DFT results

rVV10 run on InSbSTe₂ in #6 finished: volume = 30 Å³/atom
r²SCAN run on Sr₂ZnGe₂OS₆ in #113 finished: volume = 23 Å³/atom; vs measured: volume 22.92 Å³/atom (293 K, diffraction)
rVV10 run on Hf₃Zr₂S₉Te in #8 finished: volume = 24 Å³/atom
PET-OMat-S (machine-learned potential) run on Y₂PdAs₂ in #186 finished: volume = 22 Å³/atom
GGA-PBEsol run on Mn₂FeB₂ in #127 finished: volume = 8 Å³/atom
SevenNet-l3i5 (machine-learned potential) run on Rh₂Pt in #164 finished: volume = 15 Å³/atom
r²SCAN run on Pd3In in Pmmn finished: volume = 16 Å³/atom
B3PW91 run on ScGa2CrO6 in R3 finished: volume = 10 Å³/atom
r²SCAN run on Co₄Pt₃Pd₂Ni in #123 finished: volume = 13 Å³/atom
r²SCAN run on ZrVGe in #139 finished: volume = 17 Å³/atom
SevenNet-l3i5 (machine-learned potential) run on MnFeCo₂As₂ in #26 finished: volume = 13 Å³/atom
GGA-PBEsol run on TaVRuAl in #216 finished: volume = 15 Å³/atom
GGA-PBEsol run on Ta₂MoSi₂ in #127 finished: volume = 15 Å³/atom
r²SCAN run on Cu₂In in #63 finished: volume = 15 Å³/atom
PET-OMat-S (machine-learned potential) run on Ga₃Al₂P₄Sb in #8 finished: volume = 22 Å³/atom
PET-OMat-S (machine-learned potential) run on Cu3Sn in P63/mmc finished: volume = 14 Å³/atom; vs measured: Cu3Sn (Cmcm): volume 14.29 Å³/atom (293 K, diffraction)
WC run on Au₃Cu in #194 finished: volume = 16 Å³/atom; vs measured: Au3Cu (Pm-3m): volume 17.07 Å³/atom (diffraction)
GGA-PBEsol run on Ir₃RhCo₄ in #160 finished: volume = 12 Å³/atom
r²SCAN run on La3Au3AsP2H3 in R3 finished: volume = 18 Å³/atom
PET-OMat-S (machine-learned potential) run on W₅MoAlNi in #25 finished: volume = 15 Å³/atom
r²SCAN run on AlB₂ in #191 finished: volume = 8 Å³/atom
GGA-PBEsol run on Sc₂FeSi₂ in #12 finished: volume = 16 Å³/atom
r²SCAN run on RuIr₅ in #123 finished: volume = 14 Å³/atom
GGA-PBEsol run on Ni₃Fe₂Cu₃ in #65 finished: volume = 11 Å³/atom